Q: What does SCAN give for PtAuZn (I4mm, no. 107)?
A: The computed energy band gap is 0.00 eV.

Q: What does vdW-DF3-opt1 give for MoP2 (Cmc21, no. 36) (biaxial ε∥ = +2%, (100) plane)?
A: The average volume per atom is 15.1 Å³ per atom.

Task: estimate the HISS+SOC result for Li2YBiTe4 (P2/m, no. 10).
Answer: computed energy band gap 1.34 eV

Task: estimate the GGA-PBEsol result for HfSnO4 (I-4m2, no. 119).
Answer: lowest ω_opt(Γ) (< 0 if imaginary) 126.5 cm^-1, direction-averaged lattice contribution to the thermal conductivity at 300 K 18.86 W/m-K, in-plane (⊥ c) lattice thermal conductivity at 300 K 22.97 W/m-K, lattice thermal conductivity parallel to c (300 K) 10.63 W/m-K and isotopically pure lattice thermal conductivity κ_pure at 300 K, averaged over x, y and z 19.09 W/m-K

Task: estimate the HSE result for 4H-Ge (P63/mmc).
Answer: average volume per atom 22.9 Å³ per atom
Experimentally, Ge (Fd-3m) has a volume of 22.63 Å³/atom (298 K, diffraction).

Q: What does SevenNet-l3i5 (machine-learned potential) give for BaAg2Si2 (I4/mmm, no. 139) (remark: without LO-TO splitting)?
A: The highest optical phonon frequency at Γ is 357 cm^-1.

Task: estimate the BEEF-vdW result for Na2CdI4 (I-42m, no. 121) (remark: doubtful: it relaxed to a cell whose proportions differ from the given one's by over 8%).
Answer: formation energy -1.17 eV atom⁻¹

Q: What does GGA-PBEsol give for MgGa2Se2Te2 (C2, no. 5)?
A: The average ε∞ is 8.161 and the isotropically averaged refractive index n(λ → ∞) is 2.857.